Task: estimate the HSE06 hybrid DFT result for the (1 0 0) surface plane of PdGeBi (space group C2/m) (film thickness 4.4 Å).
Answer: calculated band gap 0.00 eV

Q: What does DFT-LDA give for BiCuO2 (space group C2/m)?
A: The calculated band gap is 0.45 eV.

Q: What does BLYP give for the (010) surface of CuMoO4-III (space group P-1) (14.5 Å film) (remark: not the ground state)?
A: The calculated band gap is 0.00 eV.

Q: What does r2SCAN meta-GGA give for Mg2Y3Au2AgIn (space group Amm2)?
A: The calculated band gap is 0.00 eV.

Task: estimate the HSE06 hybrid DFT result for Pt3Ge (space group I4/mcm).
Answer: calculated band gap 0.00 eV

Measurements on Cu2ZnGeS2Se2 (alloy, I-4) find a band gap of 1.69 eV (film, external quantum efficiency edge).
Task: estimate the r2SCAN meta-GGA result for the (1 1 0) surface plane of Cu2ZnGeS2Se2 (space group Pmn21) (film thickness 10.0 Å).
Answer: calculated band gap 1.28 eV

Q: What does DFT-LDA give for Ca3Sb2P (space group P63)?
A: The calculated band gap is 0.00 eV.

Q: What does HSE06 hybrid DFT give for the (0 0 1) surface plane of ZrTiN2 (space group I41/amd) (film thickness 6.6 Å)?
A: The calculated band gap is 0.00 eV.

Q: What does HISS give for Mn6Co5Pt (space group Immm)?
A: The calculated band gap is 0.00 eV.

Task: estimate the OFR2 result for a film, in (0001) orientation, of Ta2WCo9 (slab thickness ca. 12 Å, Miller indices {111} referred to the underlying cubic lattice).
Answer: calculated band gap 0.00 eV

Q: What does DFT (PBEsol) give for Ba4MgZn3Ge4 (space group Imm2)?
A: The calculated band gap is 0.00 eV.

Task: estimate the TM result for Cd5HgS3Se3 (space group Cm).
Answer: calculated band gap 0.57 eV

Task: estimate the HSE06 hybrid DFT result for the (1 0 0) surface plane of Ba5SSe4 (space group Immm) (film thickness 4.6 Å).
Answer: calculated band gap 3.18 eV

Task: estimate the DFT (PBEsol) result for CdBiO3 (space group R3).
Answer: calculated band gap 0.84 eV

Task: estimate the HSE06 hybrid DFT result for the (1 0 0) surface plane of MgSnP (space group P4/nmm) (film thickness 8.8 Å).
Answer: calculated band gap 0.00 eV

Q: What does HSE06 hybrid DFT give for MgSc5Se6 (space group C2/m)?
A: The calculated band gap is 0.00 eV.

Task: estimate the DFT (PBEsol) result for the (010) surface of Cs2PbSbH (space group P21/m) (13.9 Å film) (remark: doubtful: the gap is so narrow that the bands may be crossed or inverted).
Answer: calculated band gap 0.06 eV

Q: What does DFT-LDA give for CoMn (space group Pm-3m)?
A: The calculated band gap is 0.00 eV.

Task: estimate the r²SCAN+rVV10 result for the (1 1 0) surface plane of VCr2Mn (space group F-43m) (film thickness 6.0 Å) (remark: doubtful).
Answer: calculated band gap 0.00 eV

Task: estimate the r2SCAN meta-GGA result for LiZnCdGaSe4 (space group I-4).
Answer: calculated band gap 2.04 eV

Q: What does r²SCAN+rVV10 give for the (0 0 1) surface plane of Ti3Cu2O (space group P4132) (film thickness 6.6 Å)?
A: The calculated band gap is 0.00 eV.

Q: What does HISS+SOC give for BaGaGeH (space group P3m1)?
A: The calculated band gap is 1.01 eV.

Task: estimate the HSE06 hybrid DFT result for ZnBi2O4 (space group C2/m).
Answer: calculated band gap 3.11 eV

Task: estimate the MN15 result for CuAg3Zn2Zr2Se8 (space group C2).
Answer: calculated band gap 3.28 eV

Q: What does HSE06 hybrid DFT give for the (0 1 0) surface plane of Au4Ag3 (space group Immm) (film thickness 10.2 Å)?
A: The calculated band gap is 0.00 eV.

Q: What does r2SCAN meta-GGA give for Mg3NiAu2 (space group P4/mmm)?
A: The calculated band gap is 0.00 eV.

Q: What does HSEsol give for the (1 0 0) surface plane of Cs2NiH4 (space group I4/mmm) (film thickness 6.1 Å)?
A: The calculated band gap is 2.94 eV.

Q: What does HSE06 hybrid DFT give for W4Cr9 (space group R-3m)?
A: The calculated band gap is 0.00 eV.

Task: estimate the vdW-DF2 result for the (1 0 0) surface plane of LaZnNiGe2 (space group I-4m2) (film thickness 4.1 Å).
Answer: calculated band gap 0.00 eV

Task: estimate the HSE06 hybrid DFT result for the (100) surface of Li4CuNBr2 (space group Immm) (3.6 Å film).
Answer: calculated band gap 2.96 eV

Task: estimate the PBE0@PBE result for a two-dimensional structure of Ag2BrI (space group P63mc) (1-layer-thick film).
Answer: calculated band gap 3.48 eV

In experiments on bulk Cu0.75Ni0.25 (alloy, Fm-3m), the band gap is 0 eV (metallic, no gap).
Task: estimate the HISS result for the (1 0 0) surface plane of NiCu3 (space group I4/mmm) (film thickness 5.3 Å).
Answer: calculated band gap 0.00 eV